formula & symmetry & case & experiment & method & remark & result \\
\hline
Pb$_{4}$CGe$_{3}$ & P$\bar{4}$m2 & +1.5% biaxial strain in the (001) plane & - & r2SCAN & without LO-TO splitting & top zone-centre optical mode 369 cm^-1 \\
LaY$_{2}$NC$_{2}$ & P$\bar{3}$m1 & - & - & PBEsol & - & density of electronic states g(E) within roughly 0.2 eV on either side of the Fermi level 1.087 states/eV per atom \\
kesterite Cu$_{2}$ZnGeSe$_{4}$ & - & - & - & SevenNet-l3i5 (machine-learned potential) & - & formation energy per atom -0.37 eV per atom \\
Ti$_{4}$Cr & I4/m & +1.5% biaxial strain in the (001) plane & - & r2SCAN & without LO-TO splitting & top zone-centre optical mode 265 cm^-1 \\
NaCu2 & Fd-3m & - & - & PET-MAD-S 1.6 (machine-learned potential) & - & lowest ω$_{opt}$(Γ) (< 0 if imaginary) 132.5 cm^-1 \\
Hg$_{2}$Cd$_{2}$SeTe$_{3}$ & Fmm2 & - & - & MVS & - & directional harmonic mean hole mass ⟨1/m$_{h}$*⟩⁻¹ 0.258 mₑ \\
Ga$_{3}$B$_{2}$P$_{5}$ & Imm2 & - & - & PBEsol & - & directional harmonic mean hole mass ⟨1/m$_{h}$*⟩⁻¹ 0.244 mₑ; arithmetic mean of the Voigt and Reuss shear moduli 76.83 GPa; Young's modulus (Voigt–Reuss–Hill average) 186.8 GPa; VRH Poisson's ratio 0.216; empirical Vickers hardness estimate 11.60 GPa \\
WHfTiO$_{6}$ & P1 & - & - & BLYP & doubtful: it includes the strain energy of another functional's geometry & ΔH$_{mix}$ relative to WTi$_{2}$O$_{6}$ (C2) and WHf$_{2}$O$_{6}$ (C2) 12.73 meV atom⁻¹ \\
LuNi$_{4}$Ge & F$\bar{4}$3m & on the lattice of LuNi4Sn & - & rMS-RPBEl & - & density of electronic states g(E) within roughly 0.2 eV on either side of the Fermi level 0.818 states/eV per atom \\
Ni$_{3}$N & P$\bar{6}$m2 & on the lattice of Mn3N & - & PBEsol & without LO-TO splitting & top zone-centre optical mode 582 cm^-1 \\
CaGe & Cmcm & - & - & PBEsol & - & density of electronic states g(E) within roughly 0.2 eV on either side of the Fermi level 0.459 states/eV per atom \\
ScAg2In & Fm-3m & - & - & r2SCAN & - & formation energy per atom -0.35 eV per atom \\
inverse Heusler Fe$_{2}$NiGa & - & - & saturation moment per atom = 1.222 μB (inverse Heusler, Hg2CuTi type, SQUID magnetometry) & HSE06 & - & magnetic moment per atom 1.49 Bohr magnetons per atom \\
Mg$_{2}$ZnS$_{3}$ & Cc & - & - & ωB97X & - & calculated E$_{gap}$ 8.78 eV \\
CaPd$_{2}$Zn$_{2}$ & Fmmm & - & - & SOGGA11 & - & atomic volume 20.2 Å³ per atom \\
BaAu$_{2}$In & R$\bar{3}$m & - & - & HSE06 & - & density of electronic states g(E) within roughly 0.2 eV on either side of the Fermi level 0.470 states/eV per atom; mean Fermi velocity ⟨v$_{F}$⟩ 7.047 10⁵ m/s; arithmetic mean of the Voigt and Reuss shear moduli 19.12 GPa; Young's modulus (Voigt–Reuss–Hill average) 50.69 GPa; elastic stiffness constant C$_{11}$ 96.05 GPa; elastic stiffness constant C$_{12}$ 48.62 GPa \\